Computed values

DFT (r2SCAN) predicts that InGa2Al3As4BiSb (space group Cm) has a D_calc of 5.112 g/cm³, an average nearest-neighbor distance of 2.517 Å, a unit-cell parameter a of 15.58 Å, a unit-cell edge length b of 4.185 Å, a length of lattice vector c of 10.00 Å and a cell angle beta (conventional cell) of 105.9 degrees. DFT (r2SCAN) gives MoSi2Zr3 (space group Cmmm, No. 65) a D_calc of 6.549 g/cm³, an average nearest-neighbor distance of 2.811 Å, a unit-cell parameter a of 4.410 Å, a unit-cell edge length b of 13.23 Å, a length of lattice vector c of 3.701 Å and an average distance from the Zr site to its 12 nearest neighbors of 2.962 Å. DFT (r2SCAN) predicts that O6Pt3Sr (space group Cmmm, No. 65) has a D_calc of 10.25 g/cm³, an average nearest-neighbor distance of 2.054 Å, a unit-cell parameter a of 7.352 Å, a unit-cell edge length b of 10.40 Å, a length of lattice vector c of 3.256 Å and an average distance from the Sr site to its 8 nearest neighbors of 2.506 Å. DFT-PBEsol predicts that RbAsCl3F (space group P1) has a D_calc of 2.631 g/cm³, an average nearest-neighbor distance of 2.320 Å and a ⟨dNN⟩ for Cl of 2.377 Å. DFT (r2SCAN) gives PbS3SnTl2 (space group Cm, No. 8) a D_calc of 6.988 g/cm³, an average nearest-neighbor distance of 2.733 Å, a unit-cell parameter a of 13.86 Å, a unit-cell edge length b of 4.136 Å, a length of lattice vector c of 6.925 Å and a cell angle beta (conventional cell) of 95.88 degrees. DFT (r2SCAN) predicts that AuBaSn3 (space group I4mm, No. 107) has a D_calc of 8.017 g/cm³, an average nearest-neighbor distance of 2.962 Å, a unit-cell parameter a of 5.060 Å, a length of lattice vector c of 11.17 Å and an average distance from the Au site to its 5 nearest neighbors of 2.785 Å. When AuBaSn3 (I4mm) is measured, a = 4.997, c = 11.111 Å (293 K, diffraction). DFT (r2SCAN) predicts that ordered CsAlSe0.5S1.5 (space group Pm, No. 6) has a D_calc of 2.889 g/cm³, an average nearest-neighbor distance of 2.604 Å, a unit-cell parameter a of 7.355 Å, a unit-cell edge length b of 5.895 Å, a length of lattice vector c of 7.466 Å and a cell angle beta (conventional cell) of 118.5 degrees. hybrid DFT (HSE06) gives ordered In0.5Ga0.25Al0.25Sb (space group I-4, No. 82) a D_calc of 5.288 g/cm³, an average nearest-neighbor distance of 2.709 Å, a unit-cell parameter a of 6.354 Å, a length of lattice vector c of 12.65 Å and an average distance from Sb to its 4 nearest neighbors of 2.750 Å. DFT (r2SCAN) gives BiCd4P2Rb (space group R-3m, No. 166) a D_calc of 5.925 g/cm³, an average nearest-neighbor distance of 2.763 Å, a unit-cell parameter a of 4.499 Å, a length of lattice vector c of 38.66 Å and an average distance from the Bi site to its 6 nearest neighbors of 2.975 Å. DFT (r2SCAN) predicts that Br6IrK2Li (space group P-3m1, No. 164) has a D_calc of 4.200 g/cm³, an average nearest-neighbor distance of 2.712 Å, a unit-cell parameter a of 7.303 Å, a length of lattice vector c of 6.478 Å and an average distance from the K site to its 18 nearest neighbors of 4.039 Å. DFT (r2SCAN) predicts that Ba2GaO6V (space group Fm-3m, No. 225) has a D_calc of 6.644 g/cm³, an average nearest-neighbor distance of 2.098 Å, a unit-cell parameter a of 7.890 Å and an average distance from the V site to its 6 nearest neighbors of 1.909 Å. DFT (r2SCAN) predicts that InAl3P2As2 (space group Cmm2) has a D_calc of 3.696 g/cm³, an average nearest-neighbor distance of 2.429 Å, a unit-cell parameter a of 8.017 Å, a unit-cell edge length b of 8.041 Å, a length of lattice vector c of 5.680 Å and an average distance from the As site to its 4 nearest neighbors of 2.487 Å. DFT (r2SCAN) predicts that MoRhTaW (space group P4mm, No. 99) has a D_calc of 14.79 g/cm³, an average nearest-neighbor distance of 2.700 Å, a unit-cell parameter a of 3.191 Å, a length of lattice vector c of 6.217 Å and an average distance from the W site to its 14 nearest neighbors of 2.921 Å. DFT (r2SCAN) predicts that ordered Zr2Si0.25Ge0.75 (space group P422, No. 89) has a D_calc of 6.791 g/cm³, an average nearest-neighbor distance of 2.787 Å, a unit-cell parameter a of 6.664 Å, a length of lattice vector c of 5.372 Å, an average distance from Si to its 10 nearest neighbors of 2.807 Å and an average distance from Ge to its 10 nearest neighbors of 2.823 Å. DFT (r2SCAN) predicts that Na2Se5 (space group C2/m) has a D_calc of 4.122 g/cm³, an average nearest-neighbor distance of 2.604 Å, a unit-cell parameter a of 9.338 Å, a unit-cell edge length b of 7.960 Å, a length of lattice vector c of 5.178 Å and a cell angle beta (conventional cell) of 112.7 degrees. r2SCAN+rVV10 gives Bi2S3 (space group C2/m) a D_calc of 6.524 g/cm³, an average nearest-neighbor distance of 2.775 Å, a unit-cell parameter a of 6.957 Å, a unit-cell edge length b of 4.016 Å, a length of lattice vector c of 9.650 Å and a cell angle beta (conventional cell) of 103.9 degrees. Measurements on Bi2S3 (bismuthinite, Pnma) find a density of 6.5 g/cm³ (natural mineral). r2SCAN+D3(BJ) gives BTe (space group R-3m, No. 166) a D_calc of 5.562 g/cm³, an average nearest-neighbor distance of 1.988 Å, a unit-cell parameter a of 3.567 Å, a length of lattice vector c of 22.50 Å and an average distance from the Te site to its 3 nearest neighbors of 2.300 Å. DFT-PBEsol predicts that Al2Ru7 (space group P-3m1, No. 164) has a D_calc of 10.36 g/cm³, an average nearest-neighbor distance of 2.528 Å, a unit-cell parameter a of 4.252 Å, a length of lattice vector c of 7.799 Å and a first-shell ⟨d⟩ at the Ru site of 2.698 Å. DFT (r2SCAN) gives ordered ZnSi0.75Ge0.25N2 (space group P1, No. 1) a D_calc of 5.228 g/cm³, an average nearest-neighbor distance of 1.820 Å, a unit-cell parameter a of 5.062 Å, a unit-cell edge length b of 5.286 Å, a length of lattice vector c of 6.297 Å and an average distance from Si to its 4 nearest neighbors of 1.749 Å. DFT (r2SCAN) gives BaGeO (space group R-3m, No. 166) a D_calc of 4.871 g/cm³, an average nearest-neighbor distance of 2.486 Å, a unit-cell parameter a of 4.205 Å, a length of lattice vector c of 30.19 Å and an average distance from the O site to its 7 nearest neighbors of 2.814 Å. r2SCAN+D3(BJ) predicts that ordered Bi2Te2.25S0.75 (space group Pm, No. 6) has a D_calc of 7.244 g/cm³, an average nearest-neighbor distance of 2.853 Å, a unit-cell parameter a of 11.93 Å, a unit-cell edge length b of 4.257 Å, a length of lattice vector c of 13.17 Å and a cell angle beta (conventional cell) of 90.56 degrees. DFT (r2SCAN) gives ordered Ta0.2Nb0.8N (space group Amm2, No. 38) a D_calc of 9.532 g/cm³, an average nearest-neighbor distance of 2.221 Å, a unit-cell parameter a of 2.878 Å, a unit-cell edge length b of 14.75 Å, a length of lattice vector c of 5.109 Å and an average distance from the Nb site to its 6 nearest neighbors of 2.235 Å. DFT-PBEsol predicts that H6InMnV (space group P312, No. 149) has a D_calc of 4.224 g/cm³, an average nearest-neighbor distance of 1.747 Å, a unit-cell parameter a of 4.169 Å and an average distance from the H site to its 2 nearest neighbors of 1.731 Å. DFT (r2SCAN) predicts that AgLaPdSr (space group Amm2, No. 38) has a D_calc of 6.474 g/cm³, an average nearest-neighbor distance of 3.004 Å, a unit-cell parameter a of 4.950 Å, a unit-cell edge length b of 4.094 Å, a length of lattice vector c of 11.16 Å and an average distance from the La site to its 7 nearest neighbors of 3.208 Å.